calcium indate in P21/m by PBEsol → volume 14.1 A^3/atom
RhW3 in Pm-3m by AM05 → volume 15.0 A^3/atom
Al2Fe7 in P-3m1, at a pressure of 3 GPa by MEAM (force field) → volume 11.7 A^3/atom
AsAu2Cs4P in Amm2 by PBEsol → volume 34.2 A^3/atom
Cd2S3SeSi in P1 by PET-OMAD-S (machine-learned potential) → volume 23.2 A^3/atom
Si2Sn in P4/nmm by LDA → volume 23.1 A^3/atom
aluminum niobate in Pnc2, +0.8% [100] uniaxial strain by PBEsol → volume 10.1 A^3/atom
Cu8OSe3 in F-43m by PBEsol → volume 20.0 A^3/atom
Ga8Se7Te in P3m1, +1.5% [11-20] uniaxial strain by rVV10 → volume 26.6 A^3/atom
Cu4PdZn3 in Im-3m by HSE06 → volume 13.2 A^3/atom
CrB-type zirconium monosilicide, +1.2% [010] uniaxial strain by r²SCAN+SOC → volume 17.8 A^3/atom; vs experiment: unstrained ZrSi (Cmcm): volume 17.49 Å³/atom (diffraction)
Hf2N6Ti3Zr in C2/m by HSE06 → volume 10.5 A^3/atom
3R-MoSe2 in R3m, -1.2% biaxial strain in the (0001) plane by LDA → volume 19.0 A^3/atom
LiZn9 in P4/mmm by MACE-MPA-0 (machine-learned potential) → volume 15.0 A^3/atom
Sn3GeO4 in P1 by r²SCAN+rVV10 → volume 18.1 A^3/atom
Zr5Co in P4/mmm by PBEsol → volume 19.9 A^3/atom
B2GeO3S3Zr in P1 by HSE06 → volume 17.7 A^3/atom
AgMg2Y in F-43m by HSE06 → volume 22.5 A^3/atom
AgLaSb2 in P4/nmm by PBEsol → volume 25.5 A^3/atom
Fe6GaGe in P4/mmm by PBEsol → volume 11.6 A^3/atom
half-Heusler GeIrNb, +1.5% [111] uniaxial strain by PBEsol → volume 17.7 A^3/atom; vs experiment: unstrained GeIrNb (Pnma): volume 15.52 Å³/atom (diffraction)
AlLa3Mg3Zn2 in P-62m by AM05 → volume 24.8 A^3/atom
Cl2FRb in P4/mmm, -0.5% [100] uniaxial strain by PET-MAD-S 1.6 (machine-learned potential) → volume 26.8 A^3/atom
bismuth sulfobromide in P21/m by vdW-DF-C09 → volume 29.4 A^3/atom; vs experiment: BiSBr (Pnma): volume 26.00 Å³/atom (diffraction)